Computed values

| crystal | symmetry | case | method | remark | result | expt. |
|---|---|---|---|---|---|---|
| Si | P42/ncm | - | DFT-HSE06 | - | theoretical least direct gap 2.27 eV | Si (Fd-3m): smallest direct gap 3.45 eV (low temperature) |
| BiO(IO3) | Pca21, no. 29 | - | r2SCAN+D4 | - | net moment 0.00 μB per atom | - |
| NaSi19C18H15 | P1, no. 1 | - | DFT-r2SCAN | - | net moment 0.00 μB per atom | - |
| Fe9Al2B9 | Cmcm | - | DFT-r2SCAN | - | net moment 0.81 μB per atom | - |
| La2MoO6 | I41/acd | - | r2SCAN+U | - | energy of formation -3.15 eV per atom | - |
| Ti8Si16O47Se | P1, no. 1 | - | r2SCANh | - | volume 11.8 Å³ per atom | - |
| Cu3Au-type Pt3Sn | - | (111) face, slab: large | RPBE | - | adsorption energy of H by RPBE -0.51 eV; adsorption energy of CO by RPBE -1.50 eV; adsorption energy of H less that of CO by RPBE 0.99 eV | - |
| Ni3InPbS2 | R-3m, no. 166 | - | DFT-r2SCAN | - | shear modulus 34 GPa; Young's modulus 89 GPa | - |
| CoCu4Ge | P21/m | - | DFT-r2SCAN | - | energy of formation 0.06 eV per atom | - |
| Zn4Ti3Ge3O16 | P1, no. 1 | - | DFT-r2SCAN | - | volume 10.5 Å³ per atom | - |
| 2H-TaS2 | P63/mmc | - | r2SCAN+rVV10 | - | energy of formation -1.21 eV per atom | formation enthalpy -354 kJ/mol (powder, Kubaschewski's thermochemical tables) |
| ordered Ga0.5Al1.5O3 | R-3, no. 148 | - | DFT-HSE06 | - | theoretical band gap 6.86 eV | Ga0.5Al1.5O3 (alloy, R-3c): band gap 7.88 eV (film, XPS energy-loss onset) |
| Sc4ZrN5 | I4/mmm, no. 139 | (110) face | DFT-PBEsol | - | work function 2.66 eV | - |
| Be6W5O20(O2)2 | P-4 | - | DFT-r2SCAN | - | density 3.09 g/cm³; cohesive energy 5.92 eV/atom | - |
| Ru14B9 | P63/mmc, no. 194 | - | DFT-r2SCAN | - | density 10.08 g/cm³; energy above competing phases 29 meV/atom; cohesive energy 6.50 eV/atom; states at Fermi level 0.34 per eV per atom | - |
| Sm2MnAlO6 | P21/c, no. 14 | - | r2SCAN+U | 4f levels left out | theoretical band gap 1.67 eV | - |
| InGeAsO6 | P-31c, no. 163 | - | r2SCAN+rVV10 | - | net moment 0.00 μB per atom | - |
| Rh6InAl4Sn | Pmmm, no. 47 | - | DFT-r2SCAN | - | bulk modulus 197 GPa | - |
| NaBi2OS2Cl | P4/nmm, no. 129 | - | r2SCAN+rVV10 | - | energy of formation -1.17 eV per atom | - |
| CuO2 | P21/c, no. 14 | - | r2SCAN+U+rVV10 | - | net moment 0.00 μB per atom | - |
| K2Ta2MoTeO12 | C2 | (001) surface | DFT-r2SCAN | may be polar | surface energy 1.01 J/m² | - |
| SrCaHf2O6 | Pmn21 | F on O's site | the study of a defect in HSE06 (in r2SCAN+rVV10's lattice) | - | dopant donor level below the conduction-band bottom, by HSE06 0.04 eV; defect's acceptor level by HSE06, above the valence-band top 6.04 eV; defect's deepest level by HSE06, from the nearer band edge 0.04 eV | - |
| ordered Ba0.5Sr0.5CN2 | P4/nbm, no. 125 | - | an estimate of Ce³⁺'s light (PBEsol ΔSCF and a learned potential's force constants, scaled to measurement) | - | estimated energy of Ce³⁺'s 5d-4f emission 2.13 eV | - |
| LiTiAl6 | P4/mmm, no. 123 | - | DFT-r2SCAN | - | density 2.87 g/cm³; energy above competing phases 29 meV/atom; cohesive energy 3.73 eV/atom; states at Fermi level 0.42 per eV per atom | - |
| KAl2PSe2 | P-4m2, no. 115 | Si incorporated on the P sublattice | the study of a defect (r2SCAN, against HSE06's band edges) | - | defect's formation energy in mid-gap, under the growth that favours it 0.98 eV | - |
| Na3LuF6 | Ia-3, no. 206 | (332) face | DFT-r2SCAN | perhaps lowered by a distortion | surface energy 0.55 J/m² | - |
| Ni2Pd5 | I4/mmm | - | DFT-r2SCAN | - | bulk modulus 190 GPa | - |
| Sr2CdF6 | I4/mmm, no. 139 | - | r2SCAN+rVV10 | - | volume 14.9 Å³ per atom | - |
| ZrTaBe2Si2 | P-3m1, no. 164 | - | DFT-r2SCAN | - | mean energy of a set of vacancies 0.47 eV | - |
| Ba2Zr2Al7Pb | P-3m1, no. 164 | (0001) face | DFT-r2SCAN | - | work function 2.50 eV | - |
| CuGaAlO2(PO4) | Cc | (021) surface | DFT-r2SCAN | - | surface energy 0.72 J/m² | - |
| Sr2ZnTeO6 | P21/c, no. 14 | - | derived from HSE06, and from the study of doping limits (r2SCAN, against HSE06's band edges) | - | span between the two doping limits 2.30 eV | - |